Calculated properties

tetragonal Cu$_{3}$Co$_{3}$Fe$_{2}$ (No. 115)
functional: PBEsol
density of states within about 0.2 eV of the Fermi level: 0.698 states/eV per atom
spin polarisation near the Fermi level: -51.25 %
largest spin moment on one atom: 2.644 μB

MgSc3Ni2 (P4/mmm)
functional: HSE06
density of states within about 0.2 eV of the Fermi level: 0.477 states/eV per atom

orthorhombic Ce$_{3}$CaSe$_{4}$ (No. 65)
functional: r²SCAN
density of states within about 0.2 eV of the Fermi level: 0.975 states/eV per atom
spin polarisation near the Fermi level: 59.99 %
largest spin moment on one atom: 1.253 μB

trigonal Mo$_{2}$ZrSiC$_{4}$ (No. 156)
functional: TM
density of states within about 0.2 eV of the Fermi level: 0.341 states/eV per atom

tetragonal NiPt$_{2}$CoMn$_{2}$ (No. 99)
functional: PBEsol
remark: not the ground state
density of states within about 0.2 eV of the Fermi level: 1.144 states/eV per atom
spin polarisation near the Fermi level: -45.59 %
shear modulus (Hill average): 79.83 GPa
Young's modulus (Hill average): 210.7 GPa
elastic constant C11: 318.4 GPa
elastic constant C12: 81.68 GPa

RuCu2 (P-3m1), on the lattice of NiCu2
functional: LDA
density of states within about 0.2 eV of the Fermi level: 0.745 states/eV per atom
mean Fermi velocity: 4.839 10⁵ m/s

rhombohedral Al$_{3}$RhHg$_{2}$ (No. 166), at 10 GPa
functional: BLYP
density of states within about 0.2 eV of the Fermi level: 0.276 states/eV per atom

orthorhombic AlRuMg (No. 38)
functional: HISS
density of states within about 0.2 eV of the Fermi level: 0.268 states/eV per atom

trigonal BiMoBaO$_{6}$ (No. 149), using the BaMoSbO$_{6}$ cell parameters
functional: HSE06
density of states within about 0.2 eV of the Fermi level: 0.171 states/eV per atom

tetragonal CoFe$_{6}$Si (No. 123), +1.5% isotropic strain within the (110) plane
functional: r²SCAN
density of states within about 0.2 eV of the Fermi level: 0.621 states/eV per atom
spin polarisation near the Fermi level: -44.18 %
largest spin moment on one atom: 2.574 μB

trigonal SnGa$_{2}$Cu$_{2}$ (No. 164)
functional: HSE12
density of states within about 0.2 eV of the Fermi level: 0.251 states/eV per atom

orthorhombic CoRhIrV (No. 47), at 4 GPa
functional: v2-sregTM
density of states within about 0.2 eV of the Fermi level: 0.546 states/eV per atom
mean Fermi velocity: 4.340 10⁵ m/s

monoclinic Ga$_{4}$NAs$_{3}$ (No. 8), shear strain of +0.75% between the [010] and [100] directions
functional: r²SCAN
density of states within about 0.2 eV of the Fermi level: 0.029 states/eV per atom
energy relative to the unstrained cell: 0.147 meV/atom
shear stress: 0.321 GPa

Mn5Pt (P-62m), on the lattice of Mn5Ni
functional: r²SCAN
density of states within about 0.2 eV of the Fermi level: 1.093 states/eV per atom
shear modulus (Hill average): 179.9 GPa
Young's modulus (Hill average): 474.3 GPa
elastic constant C11: 665.0 GPa
elastic constant C12: 374.3 GPa
elastic constant C13: 269.7 GPa

monoclinic TiZrMoSe$_{6}$ (No. 8)
functional: rev-vdW-DF2
density of states within about 0.2 eV of the Fermi level: 0.583 states/eV per atom

B20-type manganese monogermanide, +3% [001] uniaxial strain, lateral dimensions fixed
functional: LDA
density of states within about 0.2 eV of the Fermi level: 0.423 states/eV per atom
spin polarisation near the Fermi level: -33.38 %
largest spin moment on one atom: 2.295 μB
measured: unstrained MnGe (B20, P213): ordered moment = 1.81 μB (for Mn, neutron powder diffraction)

Nb4Mo3Ni2 (P-3m1), -2.25% uniaxial strain along [1-100]
functional: PBEsol
density of states within about 0.2 eV of the Fermi level: 1.070 states/eV per atom
energy relative to the unstrained cell: 4.226 meV/atom
uniaxial stress, positive in tension: -4.033 GPa

tetragonal RuNiSrGe$_{2}$ (No. 119), +1.6% isotropic strain within the (100) plane
functional: r2SCAN-L
density of states within about 0.2 eV of the Fermi level: 0.358 states/eV per atom
energy relative to the unstrained cell: 3.828 meV/atom
mean in-plane stress, positive in tension: 2.152 GPa

orthorhombic Si$_{2}$CGe (No. 26), -1.5% biaxial strain in (100), no Poisson relaxation
functional: HSE06
density of states within about 0.2 eV of the Fermi level: 0.023 states/eV per atom

tetragonal PtIr$_{8}$ (No. 139)
functional: LDA
density of states within about 0.2 eV of the Fermi level: 1.010 states/eV per atom

In4GaP4Bi (R3m), -3% biaxial strain in the (0001) plane
functional: SCAN+rVV10
density of states within about 0.2 eV of the Fermi level: 0.175 states/eV per atom

orthorhombic Ni$_{4}$VHfSi$_{4}$ (No. 65), using the HfZrNi$_{4}$Si$_{4}$ cell parameters
functional: r²SCAN
density of states within about 0.2 eV of the Fermi level: 0.572 states/eV per atom
spin polarisation near the Fermi level: -0.51 %
largest spin moment on one atom: 2.023 μB

tetragonal W$_{3}$Ta$_{5}$ (No. 123)
functional: LAK
density of states within about 0.2 eV of the Fermi level: 0.864 states/eV per atom

tetragonal Ga$_{4}$CuCo$_{5}$ (No. 123)
functional: PBEsol
density of states within about 0.2 eV of the Fermi level: 0.724 states/eV per atom
spin polarisation near the Fermi level: -36.34 %
largest spin moment on one atom: 0.389 μB